DFT results

## Sn3P4 (#176)
DFT (PBEsol) results
volume: 28.8 Å³ per atom

## Hf3ZrO8 (#115)
DFT (PBEsol) results
volume: 10.9 Å³ per atom

## AlP (#187)
MACE-MPA-0 (machine-learned potential) results
volume: 16.4 Å³ per atom

## PtPdNi2Si4 (#6), under biaxial strain of -2% in the (010) plane
DFT (LDA) results
volume: 12.9 Å³ per atom

## Tl6TeO6 (#148), +0.75% [1-100] uniaxial strain
PET-OMat-S (machine-learned potential) results
volume: 23.8 Å³ per atom

## MnFePd6 (#225), under biaxial strain of +3% in the (001) plane
DFT (PBEsol) results
volume: 14.5 Å³ per atom

## In2Hf2O7 (#12), at 6 GPa
rSCAN results
volume: 12.0 Å³ per atom

## GeSi2O6 (C2), +1.5% uniaxial strain along [001]
PET-OMAD-S (machine-learned potential) results
volume: 13.2 Å³ per atom

## Co8Si3Ge (Pm), no spin
DFT (PBEsol) results
volume: 10.4 Å³ per atom

## Ba2TiSnO6 (P4mm), +2% biaxial strain in the (001) plane
PET-OMAD-S (machine-learned potential) results
volume: 13.8 Å³ per atom

## Ge3Si5 (#156), under biaxial strain of -1.5% in the (0001) plane
GFN1-xTB (tight binding) results
volume: 22.4 Å³ per atom

## Li2TaNbO6 (#15)
DFT (PBE) results
volume: 12.5 Å³ per atom

## Fe9Pt2Ge (#65)
PET-OMat-S (machine-learned potential) results
volume: 12.7 Å³ per atom

## PbAl2ZrO6 (Imm2)
DFT (PBE) results
volume: 10.9 Å³ per atom

## Nb3WO8 (#10), at 5 GPa
DFT (PBE) results
volume: 11.6 Å³ per atom

## SnGe3Se4 (#6)
DFT (LDA) results
volume: 22.4 Å³ per atom

## LaYO3 (#164), under biaxial strain of +0.5% in the (10-10) plane
MACE-MPA-0 (machine-learned potential) results
volume: 15.3 Å³ per atom

## wurtzite AlN, under biaxial strain of +0.75% in the (0001) plane
DFT (PBEsol) results
volume: 10.6 Å³ per atom
experiment: unstrained AlN (P63mc): volume = 10.43 Å³/atom (diffraction)

## SnSi3C4 (#156)
PET-OMat-S (machine-learned potential) results
volume: 11.9 Å³ per atom

## Fe4CoPtNi2 (P4mm)
EAM (force field) results
remark: doubtful: it relaxed to a cell whose proportions differ from the given one's by over 8%
volume: 11.6 Å³ per atom

## SbGaP2 (P-4m2)
PBEsol+D3 results
volume: 24.0 Å³ per atom

## NbWV2O8 (#10), +2% [100] uniaxial strain
PET-OMat-S (machine-learned potential) results
remark: doubtful: it relaxed to a cell whose proportions differ from the given one's by over 8%
volume: 11.6 Å³ per atom

## Li2Mn3SeO8 (#166)
PBE+U results
volume: 11.2 Å³ per atom

## HfTiSi2 (#11)
PET-OMat-S (machine-learned potential) results
volume: 16.1 Å³ per atom